r2SCAN+U shifted to the HSE06 gap predicts that Sr<sub>4</sub>ScV<sub>3</sub>O<sub>12</sub> [I4/mmm] has a n(0) of 2.44, an electronic contribution to the dielectric constant of 5.97, a 589 nm refractive index of 3.15, an optical birefringence (λ → ∞) of 0.070, a 589 nm birefringence of 0.567 and a direct optical absorption onset E<sub>onset</sub> at 1 μm⁻¹ of 2.17 eV.

r2SCAN meta-GGA gives ScWCr<sub>4</sub> [F-43m] an occupation n_3d per Sc atom of 1.9, a scandium 3d band centre (filled states only, Fermi level at zero) of -2.02 eV, an occupation n_5d per W atom of 4.9, a tungsten 5d band centre (filled states only, Fermi level at zero) of -2.31 eV, an occupation n_3d per Cr atom of 5.2 and a chromium 3d band centre (filled states only, Fermi level at zero) of -2.03 eV.

r2SCAN meta-GGA predicts that Sr2Ga3Al4Si [P-4m2] has an unscreened free-electron (Drude) plasma energy of 4.91 eV, a lowest of the three principal unscreened plasma energies of 1.77 eV, a lowest-energy plasmon of 13.18 eV, an α<sub>s</sub> (opaque sample) of 40 %, a daylight transmission at 10 nm thickness of 14 % and a bandwidth of hyperbolic dispersion of 0.41 eV.

r2SCAN meta-GGA predicts that CaMn<sub>3</sub>P<sub>2</sub> [C2/m] has a d(log moment)/d(log volume) of 0.74 and a bulk modulus B of 46.3 GPa.

r2SCAN+U gives KSr<sub>2</sub>PuO<sub>6</sub> [P2<sub>1</sub>/c] an average Bader volume per K atom of 18.3 Å³, an average Bader volume per Sr atom of 17.7 Å³, an average Bader volume per Pu atom of 12.9 Å³ and an average Bader volume per O atom of 16.1 Å³.

r2SCAN+rVV10 gives C14H12N2O4SZn [P-1] a NN H–C separation of 1.08 angstrom, a NN N–C separation of 1.33 angstrom, a distance between nearest carbon atoms of 1.36 angstrom, a NN O–S separation of 1.45 angstrom and a NN Zn–O separation of 1.92 angstrom.

HSE06 hybrid DFT predicts that NaIn<sub>2</sub>CrF<sub>6</sub> [Fm-3m] has a theoretical direct band gap of 3.66 eV.

As measured, Rb4Zn7As7 (Cmcm) has a volume of 25.44 Å³/atom (173 K, diffraction). r2SCAN+rVV10 gives Rb<sub>4</sub>Zn<sub>7</sub>As<sub>7</sub> [Cmcm] a volume per atom of 25 Å³/atom.

r2SCAN+U shifted to the HSE06 gap predicts that Ba3CrHf2O9 [C2/m] has a theoretical absorption edge offset above E<sub>g</sub> of 0.57 eV, a direct optical absorption onset E<sub>onset</sub> at 10 μm⁻¹ of 3.56 eV, a coefficient of direct absorption for 589 nm light of 0.00 per μm and an ideal PCE at 0.5 μm absorber thickness (direct transitions only) of 7.1 %.

r2SCAN meta-GGA gives B2 ScCu [Pm-3m] a reflection dip wavelength λ<sub>dip</sub> of 470 nm and a R<sub>min</sub> at the reflectivity dip of 27 %.

r2SCAN+rVV10 predicts that Pb7SeBr12 [R-3] has an occupied Br 4p band center relative to the valence band maximum of -1.95 eV.

r2SCAN+rVV10 shifted to the HSE06 gap gives Ca<sub>2</sub>CdCl<sub>6</sub> [C2/m] a n(0) of 1.73, an electronic contribution to the dielectric constant of 2.98, a 589 nm refractive index of 1.75, an optical birefringence (λ → ∞) of 0.045, a 589 nm birefringence of 0.048 and an Abbe value of 42.